At the r2SCAN level, HfZrCN (space group R3m) shows a near-Fermi-level density of states (DOS, window half-width ≈ 0.2 eV) of 0.232 states/eV per atom and a mean magnitude of the group velocity on the Fermi surface of 8.811 10⁵ m/s. At the PBEsol level, a Zn(Ga) center in AuGaO2 (space group P6_3/mmc, hexagonal) (25% Zn doping) shows a near-Fermi-level density of states (DOS, window half-width ≈ 0.4 eV) of 0.256 states/eV per atom. At the PW91 level, the (0001) facet of beta-Si3N4 (space group P6_3/m, hexagonal) (7.3-Å-thick slab) shows a conduction band minimum below the vacuum level of 3.9 eV. In the lab, Si3N4 (amorphous) shows an electron affinity of 2.1 eV. According to r2SCAN, FeCoNi (space group I4mm, tetragonal) has a magnetic moment of 1.8 μB per atom. Experimentally, Fe0.3333Co0.3333Ni0.3333 (alloy, Fm-3m) has a saturation moment per atom of 1.7 μB (5 K, SQUID magnetometry). According to r2SCAN+rVV10, a (10-10)-oriented film of AlAs (≈14 Å thick, As → P substitution at the outermost As sites) has a computed band gap of 1.9 eV. At the r2SCAN level, the (100) surface of TiSi (space group Cmmm) (7.2 Å film) (remark: doubtful: it includes the strain energy of another functional's geometry) shows a surface energy γ of 1.5 J m-2. At the rSCAN level, a nanosheet of Sn2SSe3 (space group C2/m, monoclinic) (layer count 1) shows a conduction band minimum below the vacuum level of 5.3 eV. According to PET-OMAD-S (machine-learned potential), As substituting for P in BaAl2P2 (space group P63/mmc) (1 in 12) has a substitution energy E_sub of 0.1 eV. At the r2SCAN level, the (100) surface of D022 VAl3 (space group I4/mmm) (3.8 Å film) shows a magnetic moment of 0.5 μB per atom. At the optB86b-vdW level, a Pt(Na) center in NaHF2 (space group R-3m, rhombohedral) (substitution level 1/8) shows a total magnetization of the cell of 1 μ_B and a maximum atom-resolved spin moment of 0.830 μ_B. At the LDA level, the (11-20) facet of Li4AuCuSb2 (space group R3m, rhombohedral) (11.3-Å-thick slab) shows a computed band gap of 0.2 eV. According to SevenNet-0+D3(BJ) (machine-learned potential), a Hf(Sc) center in YScTa2O8 (space group P2, monoclinic) (substitution level 1/4) has a substitution energy E_sub of 0.1 eV. According to MACE-MPA-0+D3(BJ) (machine-learned potential), Zr2GeSi3O12 (space group P2, monoclinic) (remark: doubtful: the cell and its end members may not have kept one structure) has a mixing enthalpy with respect to P2 GeSiO4 and P2 ZrSiO4 of -39.34 meV per atom. At the PBE+D3(BJ) level, a nanosheet of Be3ZnSi4C4S4 (remark: doubtful) shows an ionization potential (IP) of 4.3 eV. According to PBEsol, the (11-20) facet of rhombohedral perovskite BiAlO3 (5.4-Å-thick slab) has an ionization potential (IP) of 5.2 eV. According to PBE+D3(BJ), RuPd4AlI2 (space group I4/mmm, tetragonal) has a unit-cell parameter a of 3.904 Å and a c-axis lattice parameter of 20.61 Å.